Simulation summary

1. SnCaO3 (R-3, no. 148): r2SCAN electron effective mass m* 0.40 m_0
2. ReLaBN (P4/nmm, no. 129): r2SCAN crystal density 10.16 g/cm^3, crystal binding energy relative to isolated atoms 6.50 eV per atom, DOS(EF) 0.426 per eV per atom
3. ellisite (Tl3AsS3) (R3m, no. 160): r2SCAN mh* along the heaviest direction 1.37 m_0, VB1–VB2 splitting at the VBM 0.75 eV, smallest splitting between the lowest and next conduction bands near the conduction band minimum 0.77 eV, minimum energy spacing between the highest and second-highest valence bands near the band edge 0.00 eV, average effective mass of the heavier carrier 1.08 m_0
4. ZrNF (R-3m, no. 166): r²SCAN+D4 calculated band-gap energy 2.4 eV
5. defect chalcopyrite In2HgSe4: HSE06 calculated band-gap energy 1.5 eV; vs observed: band gap = 1.45 eV
6. PtTh2Si3 (Imm2, no. 44): anisotropic Eliashberg theory in PBEsol anisotropic Eliashberg Tc 0.0 K
7. Pb2Sr2BrCl7 (Pm, no. 6), wavelength: 1550: at 1550 nm, r²SCAN carried to HSE06's gap by Miller's rule largest effective nonlinear optical coefficient d_eff under phase matching at 1550 nm 3.22 pm/V, nonlinear optical figure of merit d²/n³ for phase matching at 1550 nm 1.37 pm²/V², powder SHG coefficient at 1550 nm 2.54 pm/V, d_max (all polarizations parallel, 1550 nm) 3.74 pm/V
8. K5NO6H4 (P1, no. 1): the Bethe-Salpeter equation (on r²SCAN's bands) BSE binding energy of the lowest singlet exciton 3.847 eV, S1–T1 exciton energy gap 1108.6 meV
9. ZnLuGe (P63/mmc, no. 194): r2SCAN root mean square Fermi velocity 6.39 10⁵ m/s, middle plasma frequency divided by the lowest 2.0
10. CuYBaSe3 (Cmcm, no. 63): r²SCAN+rVV10 crystal density 5.73 g/cm^3, energy above the convex hull of competing phases -60 meV per atom, crystal binding energy relative to isolated atoms 4.99 eV per atom
11. AuKO2 (Cmcm, no. 63): HSE06 calculated direct band gap 3.85 eV, calculated SOC-corrected band gap 3.36 eV, crystal density 5.65 g/cm^3, energy above the convex hull of competing phases -120 meV per atom; vs observed: AuKO2 (Pmmm): density = 7.06 g/cm³ (X-ray powder diffraction)
12. CeAgCs2Cl6 (Fm-3m, no. 225): r²SCAN+rVV10 ΔEf -2.2 eV per atom
13. LuRa2AsO6 (Fm-3m, no. 225): r2SCAN net magnetization 0.0 μB per atom
14. Sn3Se2Br2 (C2/m, no. 12): r²SCAN, of the electrons alone, at long wavelengths Δn 0.965, n 3.302
15. BaGeO3 (P-1, no. 2), gap: HSE06, wavelength: 589, thickness: 500: an independent-particle absorption spectrum (r²SCAN+rVV10, shifted to HSE06's gap) calculated absorption onset offset E_onset − Eg 0.31 eV, refractive index at 589 nm 1.76, birefringence at 589 nm 0.009; vs observed: BaGeO3 (hexagonal): refractive index = 1.678 (at 589 nm, least principal value)
16. ZnScGaO4 (R3m), temperature: 300, carriers: electrons, doping: 19: r2SCAN AMSET electron mobility along the second-best axis at 300 K 155 cm² V⁻¹ s⁻¹, POP share of the total electron scattering rate at 300 K (pure crystal) 95 %, electron mobility at n = 10¹⁹ cm⁻³ and 300 K (AMSET) 121 cm² V⁻¹ s⁻¹, n-type electrical conductivity from AMSET at a carrier density of 10¹⁹ cm⁻³ and T = 300 K 194 S/cm, maximum figure of merit zT under electron doping at 300 K using an assumed lattice thermal conductivity 0.10, deformation potential Ξ of the conduction band 5.3 eV
17. LiSiS (P-3m1, no. 164): HSE06 calculated direct band gap 1.54 eV
18. SnSbTe (P-3m1, no. 164): r2SCAN ΔEf -0.2 eV per atom
19. Tl3AsO4 (P63, no. 173), start: r²SCAN: GW (G0W0 from r²SCAN) calculated band-gap energy 4.0 eV
20. WSi2P4 (P63/mmc, no. 194): HSE06 calculated band-gap energy 0.8 eV
21. Zr2SiH (I4/mcm, no. 140): PBEsol crystal density 5.98 g/cm^3, DOS(EF) 0.57 per eV per atom
22. Na4OI2 (I4/mmm, no. 139): r2SCAN atomic volume 25 A^3/atom; vs observed: volume = 24.67 Å³/atom (diffraction)
23. Rb2Ge2O5 (C2/c, no. 15): r²SCAN+rVV10 atomic volume 18 A^3/atom
24. Cs5GeP3 (P-62m, no. 189): HSE06 calculated direct band gap 0.95 eV